Simulation summary

- Zr₃Hf₃Si₃P₂Se [Cmcm, orthorhombic]: r²SCAN mass per unit volume 7.89 g cm⁻³, energy above the convex hull of competing phases 65 meV atom⁻¹, crystal binding energy relative to isolated atoms 6.10 eV per atom, electronic density of states at the Fermi level N(E_F) 0.41 per eV per atom
- Mn2Co5Si12 [I4/mmm]: r²SCAN E_form -0.34 eV per atom
- ZrP₂(210) surface [Pnma, orthorhombic]: r²SCAN work function 4.12 eV
- InPSe2S2 [P21]: HSE06+D3 calculated E_g^dir 2.98 eV, mass per unit volume 4.11 g cm⁻³
- AlB2-type TiB2 [P6/mmm]: revTPSS volume per atom 8.4 Å3/atom; vs experiment: volume = 8.59 Å³/atom (diffraction)
- RhPt₃Se₄I₂F₂ [P1, triclinic]: rev-vdW-DF2 E_form -0.53 eV per atom
- RhAuSn3 [R3m]: r²SCAN shear modulus of elasticity 25 GPa, elastic modulus 68 GPa
- Bi₁₅TlO₈F₃₂ [P1, triclinic]: r2SCAN+rVV10 volume per atom 13.7 Å3/atom
- Nb₂₄As₁₇S₁₀(001) surface [Cm, monoclinic]: PET-MAD non-dissociative H₂ adsorption energy for structures optimised and evaluated with a machine-learning interatomic potential -0.70 eV
- SrSnF6 [P42/m]: HSE calculated E_g^dir 7.43 eV
- Ga₂Ni₃La₅Si₃BrF [R3m, rhombohedral]: r²SCAN calculated electronic band gap 0.00 eV
- K₂SnCl₄·H₂O [Pnma, orthorhombic]: r2SCAN+rVV10 mass per unit volume 2.75 g cm⁻³, energy above the convex hull of competing phases -10 meV atom⁻¹, crystal binding energy relative to isolated atoms 3.43 eV per atom
- wurtzite BeTe, carriers: holes: a model fitted to full electron-phonon transport (PBEsol, on bands fitted to HSE06's, with spin-orbit coupling) optimal orientation-averaged p-type S²σ from a model fitted to full e-ph matrix elements 20 μW/(cm K²)
- Ir₃BaO₆(001) surface [Cmcm, orthorhombic]: r²SCAN surface energy 0.73 J/m2
- V2C [P-3m1]: r²SCAN net spin moment 0.00 μB per atom
- Ga₂Ni₇O₁₀(2̄12) surface [P1̄, triclinic]: r²SCAN surface energy 1.07 J/m2